First-principles data

## calcium titanate (CaTiO$_{3}$) (P4mm, tetragonal)
SevenNet-0+D3(BJ) (machine-learned potential) results
volume: 11.8 Å3/atom
experiment: CaTiO3 (Pnma): volume 11.18 Å³/atom (diffraction)

## Fe$_{9}$Rh$_{3}$B$_{4}$ (Pm, monoclinic)
PBE results
volume: 10.4 Å3/atom

## BaEuNi4P4 (C2/m), +2.4% biaxial strain in the (100) plane
PBEsol results
volume: 16.6 Å3/atom

## Cu$_{2}$ClBr (P3m1, trigonal), +1.6% biaxial strain in the (0001) plane
PET-MAD-S 1.6 (machine-learned potential) results
volume: 21.1 Å3/atom

## RbNaHI (P4mm, tetragonal)
PBE results
volume: 35.1 Å3/atom

## WMo$_{2}$S$_{6}$ (Cm, monoclinic), +3% biaxial strain in the (001) plane
PBE+D3(BJ) results
volume: 18.0 Å3/atom

## Ga5P2As3 (Cm), +1.5% uniaxial strain along [100]
PET-MAD-S 1.6+D3(BJ) (machine-learned potential) results
volume: 21.6 Å3/atom

## CoZr3Ni2Si3 (P3m1)
r2SCAN+rVV10 results
volume: 16.4 Å3/atom

## Na2NiSe2O6 (R-3m)
PBE+U results
volume: 13.6 Å3/atom

## Ni2AsBr (P-6m2), pressure: 5 GPa
PBEsol results
volume: 15.0 Å3/atom

## Mn$_{2}$GaAl (Pmmm, orthorhombic), spins alternating (100) planes
RPBE results
volume: 14.1 Å3/atom

## Ru$_{2}$Ga (Cmmm, orthorhombic)
MACE-MPA-0 (machine-learned potential) results
volume: 14.5 Å3/atom

## cubic titanium dioxide (Fm$\bar{3}$m, cubic)
rSCAN results
volume: 9.2 Å3/atom
experiment: TiO2 (P42/mnm): volume 10.41 Å³/atom (diffraction)

## LiNbSe$_{3}$ (R$\bar{3}$c, rhombohedral)
PBEsol results
volume: 22.0 Å3/atom

## Bi$_{2}$Te (P$\bar{3}$m1, trigonal)
vdW-DF-cx results
volume: 34.4 Å3/atom

## NiW (Pmm2), -1% biaxial strain in the (001) plane
PET-OMat-S (machine-learned potential) results
volume: 13.4 Å3/atom

## 2H-barium manganite (P6$_{3}$/mmc, hexagonal)
PET-OMat-S (machine-learned potential) results
volume: 14.4 Å3/atom
experiment: volume 13.54 Å³/atom (diffraction)

## Al$_{6}$N$_{5}$Sb (P3m1, trigonal)
PBEsol results
volume: 12.8 Å3/atom

## RbKBi$_{2}$O$_{4}$ (C2, monoclinic)
PBE results
volume: 21.7 Å3/atom

## LaSbSc$_{2}$O$_{6}$ (R32, rhombohedral), at 16 GPa
PET-MAD-S 1.6 (machine-learned potential) results
volume: 11.9 Å3/atom

## ZrSnSSe$_{3}$ (P3m1, trigonal), +1.2% biaxial strain in the (0001) plane
rev-vdW-DF2 results
volume: 25.6 Å3/atom

## SrCo$_{3}$Sn$_{4}$O$_{12}$ (Im$\bar{3}$, cubic)
PBE+U results
volume: 12.1 Å3/atom

## K$_{2}$SbNbO$_{6}$ (P4/mmm, tetragonal)
MACE-MPA-0 (machine-learned potential) results
volume: 13.2 Å3/atom

## h-boron nitride, -0.8% uniaxial strain along [1-100]
LDA results
volume: 8.7 Å3/atom
experiment: unstrained BN (P63/mmc): volume 9.04 Å³/atom (diffraction)